First-principles data

r²SCAN run on PtCuBe2 [Cmme] finished: atomic volume = 11 Å3/atom
HSE06 run on MgCN₂ [R3̄m] finished: atomic volume = 11 Å3/atom
r²SCAN run on LuSbO₄ [P2/c] finished: bulk modulus B = 137 GPa
r²SCAN run on RbFeO₂ [P4₁2₁2] finished: density = 4.20 g/cm^3, E_compound − E_competing phases = -118 meV per atom, E_coh per atom = 4.56 eV atom⁻¹
GGA-PBE run on Nb₇Sn [Im3̄m] finished: density = 8.63 g/cm^3, E_compound − E_competing phases = 19 meV per atom, E_coh per atom = 6.58 eV atom⁻¹, D(EF) = 0.75 per eV per atom
r²SCAN run on NaCrSe₂ [Fd3̄m] finished: atomic volume = 20 Å3/atom; vs expt.: NaCrSe2 (R-3m): volume = 20.50 Å³/atom (300 K, diffraction)
a fit to the RPA's screening (on r2SCAN's bands) run on KHCO₃ [P1̄] finished: range-separation parameter μ = 1.44 Å⁻¹
GGA-PBE run on PbO₂ [Pnma] finished: atomic volume = 13 Å3/atom; vs expt.: PbO2 (P42/mnm): volume = 13.88 Å³/atom (diffraction)
GGA-PBE run on Mn₄O₃S [I222] finished: total magnetic moment per atom = 0.0 μB/atom
r²SCAN run on EuH₂ [Pnma] finished: largest atomic magnetic moment = 6.60 Bohr magnetons, magnetic polarization J = 2.04 T, energy of the lowest non-ferromagnetic order relative to the ferromagnetic state = 14 meV per magnetic atom
r²SCAN run on YRu₂ [Fd3̄m] finished: shear modulus of elasticity = 29.4 GPa, elastic modulus = 84 GPa
GGA-PBE run on Ta4Fe5Si3 [Amm2] finished: bulk modulus B = 229 GPa
r2SCAN+rVV10 run on CsZnFeTe₃ [Ama2] finished: largest atomic magnetic moment = 3.28 Bohr magnetons, magnetic polarization J = 0.00 T, energy of the lowest non-ferromagnetic order relative to the ferromagnetic state = -382 meV per magnetic atom
r2SCAN+D4 with independent particles and HSE06's gap, where absorption reaches 1 per μm run on SbBr₄Cl [P1̄], gap: HSE06, wavelength: 589, thickness: 500 (remark: by direct transitions alone, 0.09 eV above the indirect gap) finished: E(α = 1 μm⁻¹) = 1.96 eV
r2SCAN+U run on CsLi₂FeF₆ [Immm] finished: theoretical Eg = 4.2 eV
r²SCAN run on PdSb2 [Pnnm] finished: total magnetic moment per atom = 0.0 μB/atom